DFT results

orthorhombic Be3SeS2 [No. 31] | HSE06 | calculated band gap 3.03 eV
monoclinic Ac4TeS5 [No. 9] | r²SCAN+rVV10 | calculated band gap 2.46 eV
BeSnF6 [R-3] | DD-r²SCANH with spin-orbit coupling | calculated band gap 11.12 eV
Re7OsAl8Si8 [I4mm] | r2SCAN | calculated band gap 0.00 eV
AcWN3 [Amm2] | HSE06 | calculated band gap 1.04 eV
tetragonal Mg2AlGe2P5 [No. 82] | HSE06 | calculated band gap 2.15 eV
tetragonal AgMgCdAlTe4 [No. 82] | HSE06+D3 | calculated band gap 2.21 eV
tetragonal ZnAl2SiN4 [No. 121] | r2SCAN | calculated band gap 3.83 eV
monoclinic Li2HgAl2S5 [No. 5] | HSE06 | calculated band gap 3.47 eV
Ag2SiSe3 [Cmc21] | HSE06 | calculated band gap 1.49 eV
monoclinic Cu2HgSnSeS3 [No. 8] | r²SCAN+rVV10 | calculated band gap 0.00 eV
orthorhombic WMoTe4 [No. 59] | vdW-DF-cx | calculated band gap 0.91 eV
monoclinic Ba15Sc16Ir4O45 [No. 12] | HSE06 | calculated band gap 3.17 eV
delta-LiV2O5 [No. 63] | PBE0 | calculated band gap 2.83 eV
kesterite Ag2ZnSiSe4 | HSE06 | calculated band gap 2.01 eV
ramsdellite MnO2 [Pnma] | HSE06 | calculated band gap 3.09 eV; vs measured: MnO2 (β): band gap 0.26 eV (thermal gap from intrinsic conduction, intrinsic conductivity vs temperature)
monoclinic MnNb35N18 [No. 8] | r2SCAN | calculated band gap 0.00 eV
tetragonal SnGeSi2 [No. 122] | r²SCAN+rVV10 | calculated band gap 0.70 eV
trigonal BaTaSbO6 [No. 149] | HSE06 | calculated band gap 4.51 eV
monoclinic Y5Mo2O12 [No. 12] | HSE06 | calculated band gap 1.28 eV
trigonal Dy3CdO2(BH4)2Br4F [No. 143] | HSE06 (remark: 4f levels left out) | calculated band gap 5.06 eV
β-Li3VO4 | GW (G0W0 from r²SCAN) | calculated band gap 7.00 eV; vs measured: optical gap 3.87 eV (single crystal, UV-visible transmission edge)
orthorhombic PdPt2Ag12Au21 [No. 47] | r2SCAN | calculated band gap 0.00 eV
trigonal Bi [No. 164], spin-restricted | r²SCAN+D4 | calculated band gap 0.00 eV; vs measured: Bi (phase not stated): band gap 0.8 eV (monolayer, planar honeycomb bonded to SiC(0001), topologically nontrivial gap)
tetragonal Fe2MnGa [No. 123] | r2SCAN | calculated band gap 0.00 eV
hexagonal TiTe2 [No. 186] | r²SCAN+rVV10 | calculated band gap 0.00 eV; vs measured: TiTe2 (P-3m1): band gap 0 eV (metallic, no gap)
orthorhombic Zn6In5GaAs6Te6 [No. 25] | HSE06 | calculated band gap 1.24 eV
LaCuOSe [P4/nmm] | an optimally tuned hybrid with spin-orbit coupling | calculated band gap 2.99 eV; vs measured: band gap 2.8 eV (powder, diffuse reflectance absorption edge)
monoclinic WAs2 [No. 12] | PBEsol | calculated band gap 0.00 eV
orthorhombic FeW17S36 [No. 38] | r²SCAN+rVV10 | calculated band gap 0.00 eV
monoclinic Zn4Be12PoSe15 [No. 8] | r²SCANh | calculated band gap 3.18 eV
Be3Se2S [Imm2] | DD-r²SCANH with spin-orbit coupling | calculated band gap 4.03 eV